First-principles data

We ran PBEsol on BaZrO₃ (BZO) (space group Imma) and found that its density is 6.240 g/cm³, its mean distance to the nearest neighbour is 2.265 Å, its lattice constant a is 5.926 Å, its lattice constant b is 8.381 Å, its lattice constant c is 5.926 Å and its mean distance from Ba to its 5 nearest neighbours is 2.952 Å. When BaZrO3 (cubic, Pm-3m) is measured, the density is 6.26 g/cm³ (theoretical (X-ray) density). We ran PBEsol on AlGa3O6 (space group Cm) and found that its density is 5.389 g/cm³, its mean distance to the nearest neighbour is 1.857 Å, its lattice constant a is 12.15 Å, its lattice constant b is 3.006 Å, its lattice constant c is 5.774 Å and its β of the conventional cell is 104.0 °. When ordered NiSi₀.₂₅Ge₀.₇₅ (space group Pm) is calculated with PBE, the density is 7.469 g/cm³, the mean distance to the nearest neighbour is 2.339 Å, the lattice constant a is 5.358 Å, the lattice constant b is 3.437 Å, the lattice constant c is 5.805 Å and the β of the conventional cell is 90.02 °. We ran PBE on Cs12BiSb3 (space group Pm-3m) and found that its density is 4.348 g/cm³, its mean distance to the nearest neighbour is 4.054 Å, its lattice constant a is 9.392 Å, its mean distance from Sb to its 8 nearest neighbours is 4.058 Å and its mean distance from Bi to its 8 nearest neighbours is 4.092 Å. When CsRb3Pd2Bi2As2 (space group Amm2) is calculated with PBE, the density is 5.309 g/cm³, the mean distance to the nearest neighbour is 2.988 Å, the lattice constant a is 6.587 Å, the lattice constant b is 7.309 Å, the lattice constant c is 15.20 Å and the mean distance from Cs to its 2 nearest neighbours is 3.873 Å. We ran PBE on ordered GaSb₀.₈As₀.₂ (space group I-4) and found that its density is 5.276 g/cm³, its mean distance to the nearest neighbour is 2.597 Å, its lattice constant a is 9.674 Å, its lattice constant c is 6.124 Å and its mean distance from Sb to its 4 nearest neighbours is 2.686 Å. We ran PBE on Si3Ge5 (space group P-43m) and found that its density is 4.122 g/cm³, its mean distance to the nearest neighbour is 2.441 Å, its lattice constant a is 5.649 Å, its mean distance from Ge to its 4 nearest neighbours is 2.452 Å and its mean distance from Si to its 4 nearest neighbours is 2.436 Å. When Fe4TeS7 (space group R3) is calculated with PBE, the density is 5.605 g/cm³, the mean distance to the nearest neighbour is 2.268 Å, the lattice constant a is 7.902 Å, the lattice constant c is 9.458 Å, the mean distance from Te to its 4 nearest neighbours is 2.410 Å and the mean distance from S to its 4 nearest neighbours is 2.294 Å. When Hg₄SSeTe₂ (space group Pm) is calculated with PBEsol, the density is 7.902 g/cm³, the mean distance to the nearest neighbour is 2.647 Å, the lattice constant a is 6.246 Å, the lattice constant b is 4.429 Å, the lattice constant c is 8.877 Å and the β of the conventional cell is 90.08 °. When IrO₈V₃ (space group P2/m) is calculated with LDA, the density is 6.815 g/cm³, the mean distance to the nearest neighbour is 1.883 Å, the lattice constant a is 4.503 Å, the lattice constant b is 2.840 Å, the lattice constant c is 9.011 Å and the β of the conventional cell is 90.13 °. When pyrite-type PtSb2 (space group Pa-3) is calculated with r2SCAN, the density is 10.59 g/cm³, the mean distance to the nearest neighbour is 2.697 Å, the lattice constant a is 6.504 Å and the mean distance from Sb to its 4 nearest neighbours is 2.725 Å. Experimentally, PtSb2 (Pa-3) has a density of 10.91 g/cm³ (geversite, from X-ray cell) and a = 6.44 Å. When SSe₂ (space group C2) is calculated with PBE+D3(BJ), the density is 4.470 g/cm³, the mean distance to the nearest neighbour is 2.274 Å, the mean distance from Se to its 2 nearest neighbours is 2.355 Å and the mean distance from S to its 2 nearest neighbours is 2.274 Å. When ordered Si₀.₆₂₅Ge₀.₃₇₅ (space group P-43m) is calculated with PBEsol, the density is 3.524 g/cm³, the mean distance to the nearest neighbour is 2.380 Å, the lattice constant a is 5.527 Å, the mean distance from Si to its 4 nearest neighbours is 2.388 Å and the mean distance from Ge to its 4 nearest neighbours is 2.402 Å. We ran PBEsol on Nb₄NiSn (space group P4/mcc) and found that its density is 8.797 g/cm³, its mean distance to the nearest neighbour is 2.585 Å, its lattice constant a is 6.280 Å, its lattice constant c is 5.256 Å and its mean distance from Sn to its 10 nearest neighbours is 2.825 Å. When GaIn₂O₆Sc (space group R3) is calculated with PBE, the density is 6.062 g/cm³, the mean distance to the nearest neighbour is 2.048 Å, the lattice constant a is 5.391 Å, the lattice constant c is 14.38 Å, the mean distance from Sc to its 6 nearest neighbours is 2.148 Å and the mean distance from Ga to its 6 nearest neighbours is 2.052 Å. We ran PBEsol on YSc2Al2N5 (space group C2/m) and found that its density is 4.624 g/cm³, its mean distance to the nearest neighbour is 2.072 Å, its lattice constant a is 9.656 Å, its lattice constant b is 4.517 Å, its lattice constant c is 6.826 Å and its β of the conventional cell is 133.1 °. When Mg3CdH6F2 (space group Amm2) is calculated with PBEsol, the density is 2.925 g/cm³, the mean distance to the nearest neighbour is 1.938 Å, the lattice constant a is 6.031 Å, the lattice constant b is 6.466 Å, the lattice constant c is 6.678 Å and the mean distance from F to its 3 nearest neighbours is 2.056 Å. We ran PBE on Co₆PdPtSi₈ (space group R3) and found that its density is 7.770 g/cm³, its mean distance to the nearest neighbour is 2.355 Å, its lattice constant a is 6.399 Å, its lattice constant c is 15.91 Å, its mean distance from Pd to its 13 nearest neighbours is 2.623 Å and its mean distance from Pt to its 13 nearest neighbours is 2.637 Å. When Ir3Te5Se (space group Cm) is calculated with r2SCAN, the density is 10.18 g/cm³, the mean distance to the nearest neighbour is 2.605 Å, the lattice constant a is 19.81 Å, the lattice constant b is 3.987 Å, the lattice constant c is 5.346 Å and the β of the conventional cell is 91.39 °. We ran PBE on AlGa₃In₃N₈Y (space group Pm) and found that its density is 5.801 g/cm³, its mean distance to the nearest neighbour is 2.017 Å, its lattice constant a is 5.938 Å, its lattice constant b is 3.409 Å, its lattice constant c is 11.05 Å and its β of the conventional cell is 90.14 °. When In₃O₁₂Y₅ (space group P1) is calculated with r2SCAN, the density is 6.112 g/cm³, the mean distance to the nearest neighbour is 2.181 Å, the lattice constant a is 5.626 Å, the lattice constant b is 5.808 Å, the lattice constant c is 8.158 Å and the mean distance from In to its 6 nearest neighbours is 2.192 Å. When AlIn₂NP₂ (space group Pm) is calculated with r2SCAN, the density is 4.648 g/cm³, the mean distance to the nearest neighbour is 2.234 Å, the lattice constant a is 6.684 Å, the lattice constant b is 3.812 Å, the lattice constant c is 9.327 Å and the β of the conventional cell is 91.14 °. When Cd₃Se₃TeZn (space group R3m) is calculated with LDA, the density is 5.902 g/cm³, the mean distance to the nearest neighbour is 2.519 Å, the lattice constant a is 8.465 Å, the lattice constant c is 10.44 Å, the mean distance from Te to its 4 nearest neighbours is 2.691 Å and the mean distance from Se to its 4 nearest neighbours is 2.570 Å. We ran PBEsol on ordered AlSb₀.₄As₀.₆ (space group Cm) and found that its density is 3.957 g/cm³, its mean distance to the nearest neighbour is 2.500 Å, its lattice constant a is 13.78 Å, its lattice constant b is 4.155 Å, its lattice constant c is 10.17 Å and its β of the conventional cell is 119.6 °. We ran PBEsol on Al₃AsGaP₃ (space group Cm) and found that its density is 3.156 g/cm³, its mean distance to the nearest neighbour is 2.374 Å, its lattice constant a is 12.93 Å, its lattice constant b is 3.899 Å, its lattice constant c is 6.752 Å and its β of the conventional cell is 100.0 °. We ran PBEsol on Li₅O₆Re (space group C2/m) and found that its density is 5.127 g/cm³, its mean distance to the nearest neighbour is 1.957 Å, its lattice constant a is 5.030 Å, its lattice constant b is 8.684 Å, its lattice constant c is 5.000 Å and its β of the conventional cell is 109.9 °. Measurements on Li5O6Re (C2/m) find a = 5.068, b = 8.732, c = 5.029 Å (on the paper's own axes). We ran PBE on MgPbSe₃Sn₃Te₂ (space group Cm) and found that its density is 6.084 g/cm³, its mean distance to the nearest neighbour is 2.882 Å, its lattice constant a is 13.76 Å, its lattice constant b is 6.226 Å, its lattice constant c is 9.721 Å and its β of the conventional cell is 134.9 °. When Cd₂LaNaP₄Zn₂ (space group Pm) is calculated with PBEsol, the density is 5.110 g/cm³, the mean distance to the nearest neighbour is 2.579 Å, the lattice constant a is 7.020 Å, the lattice constant b is 4.157 Å, the lattice constant c is 7.141 Å and the β of the conventional cell is 90.49 °. We ran PBE on CoIrMo₃W₃ (space group R3) and found that its density is 14.84 g/cm³, its mean distance to the nearest neighbour is 2.531 Å, its lattice constant a is 7.015 Å, its lattice constant c is 8.588 Å, its mean distance from Mo to its 14 nearest neighbours is 2.883 Å and its mean distance from W to its 14 nearest neighbours is 2.882 Å. We ran PBE on ordered AgAl₀.₂₅In₀.₇₅ (space group P-6m2) and found that its density is 8.171 g/cm³, its mean distance to the nearest neighbour is 2.892 Å, its lattice constant a is 6.444 Å, its lattice constant c is 4.538 Å, its mean distance from Al to its 12 nearest neighbours is 3.030 Å and its mean distance from In to its 12 nearest neighbours is 3.096 Å. When ordered Al₀.₂₅In₀.₇₅ (space group Pm-3m) is calculated with PBE, the density is 6.150 g/cm³, the mean distance to the nearest neighbour is 3.285 Å, the lattice constant a is 4.646 Å, the mean distance from Al to its 12 nearest neighbours is 3.285 Å and the mean distance from In to its 12 nearest neighbours is 3.285 Å. When Hf2TiGeO8 (space group P1) is calculated with PBE, the density is 7.699 g/cm³, the mean distance to the nearest neighbour is 1.906 Å, the lattice constant a is 4.935 Å, the lattice constant b is 4.982 Å, the lattice constant c is 5.351 Å and the mean distance from Ti to its 5 nearest neighbours is 1.942 Å.